We ran DFT-r2SCAN on Sr2FeRhO6 [I4/mmm] and found that its mean atomic volume is 11.8 A^3/atom.
When Ba2ZnP2 [Ibam] is calculated with DFT-r2SCAN, the mean atomic volume is 28.7 A^3/atom.
When BiOF [Pnma] is calculated with r2SCAN+D4, the mean atomic volume is 14.4 A^3/atom. In the lab, BiOF (P4/nmm) shows a volume of 14.57 Å³/atom (diffraction).
We ran DFT-r2SCAN on K2CoO2 [Ibam] and found that its mean atomic volume is 16.6 A^3/atom.
We ran DFT-r2SCAN on NaBF4 [P-4] and found that its mean atomic volume is 11.9 A^3/atom. When NaBF4 (Cmcm) is measured, the volume is 12.11 Å³/atom (diffraction).
We ran r2SCAN+rVV10 on Cd3PCl3 [Pm-3m] and found that its mean atomic volume is 22.8 A^3/atom. In the lab, Cd3PCl3 (P-3m1) shows a volume of 25.71 Å³/atom (diffraction).
When PaNiP [I41md] is calculated with DFT-r2SCAN, the mean atomic volume is 16.7 A^3/atom.
When β-AgVO3 [Cm] is calculated with DFT-r2SCAN, the mean atomic volume is 12.5 A^3/atom. Experiment gives AgVO3 (C2/c) a volume of 14.08 Å³/atom (diffraction).
When LiTcPt2 [P-6m2] is calculated with DFT-r2SCAN, the mean atomic volume is 14.3 A^3/atom.
When CsYCdSe3 [R3m] is calculated with DFT-r2SCAN, the mean atomic volume is 31.4 A^3/atom. Experimentally, CsYCdSe3 (Cmcm) has a volume of 30.91 Å³/atom (153 K, diffraction).
We ran DFT-r2SCAN on Yb2O3 [P-3m1] and found that its mean atomic volume is 12.8 A^3/atom. As measured, Yb2O3 (Ia-3) has a volume of 14.18 Å³/atom (diffraction).
When Ba2CdH6 [Fm-3m] is calculated with DFT-HSE06, the mean atomic volume is 15.1 A^3/atom.